With rVV10, we obtain for P₂Se in P2₁/m ((001) in-plane biaxial strain of -1.5%) an E(ε) − E(0) of 3.326 meV/atom and an avg. in-plane stress (+ = tension) of -1.635 GPa.
With PET-OMAD-S (machine-learned potential), we obtain for TaCr2 in Fd-3m (+2% uniaxial strain along [111]) an E(ε) − E(0) of 1.643 meV/atom and a uniaxial stress (+ tensile, − compressive) of 2.053 GPa.
Calculations on InSb₃SeTe₅ in R3m with rVV10 yield a lowest zone-center optical phonon frequency (negative if imaginary) of 19.01 cm-1.
With PBEsol, we obtain for Cd₂MgSTe₂ in Cm a Voigt–Reuss–Hill shear modulus of 14.26 GPa, an E_Hill of 38.68 GPa, a ν (Hill average) of 0.357, a vL (polycrystal) of 3.614 km/s and a transverse elastic wave velocity in the polycrystal of 1.706 km/s.
With r²SCAN, we obtain for AgCuS in Cmcm a calculated lowest direct band-gap energy E_dir of 0.427 eV. In experiments on AgCuS (room-temperature orthorhombic (beta), Cmc21), the band gap is 1.25 eV (powder, 300 K, diffuse reflectance).
Calculations on CuRhScZr in F4̄3m ((001) in-plane biaxial strain of +1.5%) with HSE06 (remark: without LO-TO splitting) yield a highest-frequency Γ mode without LO–TO splitting of 243 cm-1.
Calculations on CuHfP₂ in P4/nmm with PBEsol yield an elastic tensor component C44 of 68.34 GPa, a ν (Hill average) of 0.295, a vL (polycrystal) of 5.343 km/s, a transverse elastic wave velocity in the polycrystal of 2.882 km/s and a θD^el of 393.6 K.
With LDA, we obtain for AsBa₃Cl₃ in Pm3̄m a harmonic average of the effective mass of holes over crystal directions of 0.265 m_0.
With r²SCAN+SOC, we obtain for Ge₂Ru in C2/m (remark: doubtful: the average over energy may be far from the value at the Fermi level itself, and can even change the other way) an electronic density of states near the Fermi level (within about 0.2 eV) of 0.179 states/eV per atom.
Calculations on Cu₄HfSc₆Zr in I4/mmm with PET-OMat-S (machine-learned potential) yield a ΔEf of -0.17 eV/atom.
Calculations on BaPdZn₂ in R3̄m with PET-OMAD-S (machine-learned potential) yield a lowest zone-center optical phonon frequency (negative if imaginary) of 58.82 cm-1.
With HSE06, we obtain for rock-salt ZnO in Fm-3m (-0.5% uniaxial strain along [001]) a D_calc of 6.929 g/cm^3, an avg. NN distance rNN of 2.127 angstrom, a shortest bond length from Zn to its first coordination sphere of 2.127 angstrom, a maximum distance from Zn to its first-shell neighbors of 2.141 angstrom and a mean strain normal to the load axis of 0.191 %. As measured, unstrained ZnO (rock salt, Fm-3m) has a density of 6.91 g/cm³.